DFT results

## Cu3Au-type Pd3Sn
DFT-LDA results
frequency of the lowest Γ-point optical mode (negative values denote imaginary frequencies): 116.3 cm-1

## Pb3CdSn2Te6 (Amm2), biaxially strained by -1% in the (100) plane
MACE-MPA-0 (machine-learned potential) results
energy relative to the unstrained structure: 2.022 meV per atom
mean in-plane stress (negative in compression): -0.995 GPa

## tetragonal potassium hexachlorostannate(IV) (P4/mnc), +1.5% uniaxial deformation along [001]
r2SCAN meta-GGA results
atomic volume: 28.0 Å³ per atom
expt.: unstrained K2SnCl6 (P4/mnc): volume = 27.61 Å³/atom (diffraction)

## Pb2HfTiO6 (Pmm2)
r2SCANh results
remark: doubtful: the k-points may have missed a band edge, or a crossing of bands
theoretical minimum direct energy gap: 3.524 eV

## CsLiZnF4 (P4/mmm), at p = 4 GPa
DFT (PBEsol) results
electron effective mass: 0.53 m_0

## HfZrO4 (P21/c)
LAK results
theoretical band gap: 4.40 eV

## Fe3Co2Ni7 (Pmm2), biaxially strained by +3.6% in the (001) plane
MS2 results
magnetization M: 1.43 μ_B/atom

## Ru3Pt (Pm-3m)
DFT (PBEsol) results
atomic volume: 13.7 Å³ per atom